Calculations on indium gallium nitride (InGaN2) (space group Cm, #8) (+1% [001] uniaxial strain) with HSE06@PBE yield a theoretical smallest direct gap of 1.459 eV. In the lab, In0.5Ga0.5N (alloy, wurtzite, P63mc) shows a band gap of 1.75 eV (film, 295 K, optical absorption). With GLLB-SC, we obtain for sodium lithium selenide (NaLiSe) (space group F-43m, #216) (-1.5% equibiaxial strain in (001)) a mean electron effective mass of 0.31 m_e. Calculations on NbMo2HfS8 (space group P-6m2) with DFT-r2SCAN yield a density of states within about 0.4 eV of the Fermi level of 0.271 states/eV per atom. Calculations on GeSSe (space group P3m1) with optB88-vdW yield a formation energy of -0.2 eV/atom. Calculations on a sheet of ScNbSe6 (on the lattice of LuNbSe6) with DFT-PBEsol yield a density of states within about 0.2 eV of the Fermi level of 0.264 states/eV per atom. With DFT-r2SCAN, we obtain for yttrium aluminum oxide (YAlO3) (space group R-3c, #167) a formation energy of -3.6 eV/atom. As measured, YAlO3 (perovskite, Pnma) has a formation enthalpy of -1813.4 kJ/mol (298 K). With PBE+rVV10L, we obtain for stannite Cu2ZnGeS4 (space group I-42m, #121) a theoretical band gap of 0.5 eV. Experimentally, it has a band gap of 2.25 eV (stannite, 300 K, direct). With PET-OMAD-S (machine-learned potential), we obtain for sodium sulfide (NaS) (space group F-43m, #216) a volume of 30 Å³/atom. Measurements on NaS (R-3m) find a volume of 26.23 Å³/atom (diffraction). Calculations on iridium palladium nickel silicide (IrPdNi2Si4) (space group Pm, #6) (-2% equibiaxial strain in (010)) with DFT-PBEsol yield a volume of 13 Å³/atom. With PBE0@PBE, we obtain for SnGe2N4 (space group Imma) a theoretical smallest direct gap of 2.242 eV. With DFT-PBEsol, we obtain for thallium yttrium gold chloride (Tl2YAuCl6) (space group Fm-3m, #225) a theoretical smallest direct gap of 2.451 eV. Calculations on Sr2TiHfO6 (space group Amm2) with DFT-PBE yield a volume of 13 Å³/atom. With DFT (LDA), we obtain for ScSbSeTe2 (space group R3m, #160) a formation energy of -0.8 eV/atom. Calculations on the Ti-Co-Cu compound TiCoCu2 (space group P4mm, #99) with EAM (force field) (remark: doubtful: it relaxed to a cell whose proportions differ from the given one's by over 8%) yield a volume of 13 Å³/atom. Calculations on LiHTe (space group Pmc2_1, #26) with DFT-PBE yield a volume of 24 Å³/atom. With vdW-DF2, we obtain for iron bromide (FeBr3) (space group R-3, #148) (remark: not the ground state) a largest spin moment on one atom of 3.719 μB. As measured, FeBr3 (R-3) has an ordered moment of 4.9 μB (single crystal, for Fe, 4.8 K, single-crystal neutron diffraction).